Simulation summary

| Compound | Symmetry | Case | Functional | Remark | Result | measured |
|---|---|---|---|---|---|---|
| SiH | #164 | -1% equibiaxial strain in (0001) | LDA | without LO-TO splitting | highest-frequency Γ mode without LO–TO splitting 2118 cm^-1 | - |
| AlIn7P8 | #187 | - | vdW-DF-cx | doubtful | electronic density of states near the Fermi level (within about 0.4 eV) 0.104 states/eV per atom | - |
| half-Heusler zirconium nickel tin | #216 | - | GW (G₀W₀@PBE) | - | calculated minimum direct band gap 1.631 eV | smallest direct gap = 1.0 eV (half-Heusler, single crystal, optical reflectivity with Kramers-Kronig analysis) |
| ZrSi2O6 | #21 | under biaxial strain of +2.4% in the (001) plane, other dimensions fixed | LDA | - | strain energy 12.15 meV per atom; mean in-plane stress σ∥ (positive = tensile) 5.012 GPa | - |
| In4SeS3 | #164 | -1% equibiaxial strain in (0001) | PET-OMAD-S+D3(BJ) (machine-learned potential) | - | strain energy 1.494 meV per atom; mean in-plane stress σ∥ (positive = tensile) -0.955 GPa | - |
| YScIn2N4 | #25 | - | PBE | - | average volume per atom 13.1 A^3/atom | - |
| Zr2N2ClBr | #25 | under biaxial strain of +1.6% in the (001) plane, other dimensions fixed | PBE+D3(BJ) | - | average nearest-neighbor distance 2.336 Å; shortest N nearest-neighbour distance 2.155 Å; longest N–X distance (X = first-shell neighbor) 2.165 Å | - |
| GeSi4 | #166 | - | SCAN | - | calculated minimum direct band gap 1.626 eV | - |